DFT results

Y3InO6 (R-3) | G0W0@r2SCAN | offset of the lowest direct bandgap above the fundamental bandgap in one-shot GW before excitonic corrections 0.16 eV
Fe6AlGe (P4/mmm) | DFT-r2SCAN | formation energy from the elements -0.1 eV per atom
Ca7Ni12MoO32 (P1) | r2SCAN+U | ρ_calc 4.60 g/cm³ | E_hull (compound itself excluded from the hull) 81 meV atom⁻¹
YNb2O6 (C2/m) | DFT-r2SCAN | bulk modulus B 135 GPa
HfTa3Si2 (Fmm2) | DFT-r2SCAN | mean formation energy of a set of vacancies 2.65 eV
GdZrCu4Si4 (P4/mmm), interstitial S | DFT-r2SCAN | binding energy for single-S insertion -2.35 eV | effective volume of one added sulfur atom 25.4 Å^3 | S-induced change in net cell magnetic moment (one atom added) 0.00 Bohr magnetons
Li2Ga2GeS6 (Fdd2) | DFT-r2SCAN | volume per atom 22 Å³/atom
CaRh2Si (Pnma), (010) surface | DFT-r2SCAN | surface energy per unit area 1.3 J/m^2
Pd4Ag7Au (P-1) | r2SCAN+rVV10 | total magnetic moment per atom 0.0 μB per atom
Y6SbS4 (Cmcm) | DFT-r2SCAN | bulk modulus B 85 GPa
NaSr2Nb2O7 (I4/mmm), (001) surface | DFT-r2SCAN | work function Φ 1.0 eV
thallium bismuth sulfide (P-1), no spin | DFT-r2SCAN | volume per atom 29 Å³/atom; vs measured: TlBiS2 (R-3m): volume = 26.59 Å³/atom (295 K, diffraction)